LDA predicts that Y$_5$Mo$_2$S$_{12}$ [C2/m] has a computed E$_{gap}$ of 0.00 eV.

PET-OMAD-S (machine-learned potential) gives a neutral Si-on-Ge antisite (Si$_{\mathrm{Ge}}$) (site 1 of 7) in Sn$_3$Ge$_7$Si$_6$ [Cm] (48-atom supercell, elemental reference states) a defect formation energy of 0.06 eV.

HSE06 predicts that ZnSiO3 [Pnma] has a ΔE$_f$ of -2.14 eV atom⁻¹. Experimentally, ZnSiO3 (phase not stated) has a formation enthalpy of -294.6 kcal/mol, or -2.555 eV/atom (298 K).

PBEsol predicts that Cl substituting for Te in TiTe [Pnma] (1 in 16) has an electronic density of states near the Fermi level (within about 0.4 eV) of 0.719 states/eV per atom.

SevenNet-l3i5 (machine-learned potential) predicts that MgCd3Sn2O8 [Pm] has a transverse sound velocity v$_t$ of the polycrystalline aggregate of 2.571 km s⁻¹ and a Debye temperature from elastic wave velocities of 368.3 K.

LDA gives the (100) surface of Ga3NAsSb [Imm2] (11.2 Å film) an electronic density of states near the Fermi level (within about 0.2 eV) of 0.118 states/eV per atom.

HSE06 predicts that a Ta atom occupying a Hf lattice site (Ta$_{\mathrm{Hf}}$) in HfPd$_4$Al$_3$ [R$\bar{3}$m] (1/4 substitution) has a substitution energy E$_{sub}$ of 1.38 eV.

WC gives the (11-20) surface of LuCuZnAs2 [P3m1] (8.1 Å film) (remark: doubtful: it includes the strain energy of another functional's geometry) a γ$_{surf}$ of 0.90 J/m2.

HSEsol gives Sc$_2$BiO [P4/nmm] a computed E$_{gap}$ of 0.00 eV.

HSE06 gives a (100) slab of TbIr2Si2 [P4/nmm] (6.1 Å thick) an electronic density of states near the Fermi level (within about 0.2 eV) of 0.293 states/eV per atom, a degree of spin polarisation around E$_F$ of 16.68 % and a max. atomic spin moment m$_s$ of 5.969 μB.

r2SCAN50 gives wurtz-stannite Cu$_2$MnSiS$_4$ a computed largest gap near E$_F$ of 5.442 eV, a computed HOMO-LUMO gap of 5.442 eV and a max. atomic spin moment m$_s$ of 4.590 μB. Experimentally, it has an ordered moment of 4.1 μB (for Mn, 2 K, neutron powder diffraction).

SevenNet-l3i5 (machine-learned potential) gives SrMnNiAs$_2$ [I$\bar{4}$m2] a lowest optical-branch frequency at the BZ center (negative for an imaginary mode) of 77.86 cm-1.

PET-OMat-S (machine-learned potential) predicts that ZrTi$_2$V$_2$N$_5$ [I4/mmm] has a cell volume per atom of 9.9 Å³ per atom.

PBEsol gives a Zr atom occupying a Sc lattice site (Zr$_{\mathrm{Sc}}$) in ScGe$_2$ [C2/c] (1/10 substitution) a substitution energy E$_{sub}$ of -0.24 eV.

r2SCAN+D3(BJ)-ATM gives a neutral vacancy on the Ti sublattice (V$_{\mathrm{Ti}}$) in TiTa$_3$Nb$_2$C$_3$ [P3m1] (supercell size: 36 atoms) an electronic density of states near the Fermi level (within about 0.4 eV) of 0.428 states/eV per atom.

r2SCAN+SOC predicts that an In atom occupying a Ge lattice site (In$_{\mathrm{Ge}}$) (site 1 of 3) in SnGe$_7$ [R3] (1/28 substitution) has an electronic density of states near the Fermi level (within about 0.4 eV) of 0.199 states/eV per atom.

HSE06 predicts that a neutral Ga-on-Al antisite (Ga$_{\mathrm{Al}}$) in LaPdGa$_2$Al$_4$ [P4/mmm] (32-atom supercell, elemental reference states) (remark: doubtful: it includes the strain energy of another functional's geometry) has a defect formation energy of 0.19 eV.

PBEsol gives a Co atom occupying a Ge lattice site (Co$_{\mathrm{Ge}}$) (site 1 of 2) in GeS$_2$ [Fdd2] (1/12 substitution) a total magnetic moment per cell of 1 μB and a max. atomic spin moment m$_s$ of 0.637 μB.

PBEsol gives BaPbNb2O6 [P4/mmm] an electronic density of states near the Fermi level (within about 0.4 eV) of 0.294 states/eV per atom.

PBEsol gives a neutral vacancy on the Ga sublattice (V$_{\mathrm{Ga}}$) (site 1 of 5) in Ga$_5$Al$_3$P$_5$As$_3$ [P1] (32-atom supercell, elemental reference states) a defect formation energy of 2.93 eV.

r2SCAN gives a (010)-oriented WRuO$_4$ surface [Cmmm] (10.3 Å thick film) an electronic density of states near the Fermi level (within about 0.2 eV) of 0.401 states/eV per atom.

HSEsol predicts that Ca2Ga3Al [Cm] has a computed E$_{gap}$ of 0.00 eV.

HSE06 gives V$_6$RhGa [Pm$\bar{3}$] an electronic density of states near the Fermi level (within about 0.4 eV) of 0.681 states/eV per atom.

rev-vdW-DF2 predicts that Te substituting for Ge in diamond-cubic Ge [Fd-3m] (1 in 32) has a computed HOMO-LUMO gap of 0.000 eV.

LAK gives a neutral vacancy on the Sn sublattice (V$_{\mathrm{Sn}}$) (next to 2 Si and 2 Sn) in Sn$_3$Ge$_8$Si [Pmm2] (24-atom supercell, elemental reference states) (remark: doubtful: it includes the strain energy of another functional's geometry) a defect formation energy of 1.31 eV.

LDA predicts that a (110)-oriented NbPd surface [P4/mmm] (7.9 Å thick film) (remark: doubtful: it includes the strain energy of another functional's geometry) has a γ$_{surf}$ of 2.90 J/m2.

PBEsol+SOC predicts that V substituting for Ti in Sr2TiO3F2 [P4/nmm] (25% V) has a total magnetic moment per cell of 0.998 μB, a max. atomic spin moment m$_s$ of 0.862 μB and a largest magnitude of the atomic orbital moment μ$_L$ of 0.025 μB.

r2SCAN predicts that BaPtBi3 [P1] has an electronic density of states near the Fermi level (within about 0.4 eV) of 0.466 states/eV per atom.

N12 gives AgAuB2O4 [C2, monoclinic] (remark: doubtful: it includes the strain energy of another functional's geometry) a ΔE$_f$ of -1.47 eV atom⁻¹.

r2SCAN+rVV10 predicts that P substituting for Te in alpha-TeO2 [P41212] (1 in 8) (remark: doubtful: it includes the strain energy of another functional's geometry) has a substitution energy E$_{sub}$ of -1.99 eV.

HISS predicts that BaZrO3 [R-3c] has a computed lowest direct bandgap of 5.550 eV. When BaZrO3 (cubic perovskite, Pm-3m) is measured, the smallest direct gap is 4.86 eV (UV-visible transmittance).

TM predicts that a (101)-oriented film of Hf$_5$AlPb$_2$ (approximately 7 Å thick, with Ge on the outermost Pb sites) has an electronic density of states near the Fermi level (within about 0.2 eV) of 0.987 states/eV per atom.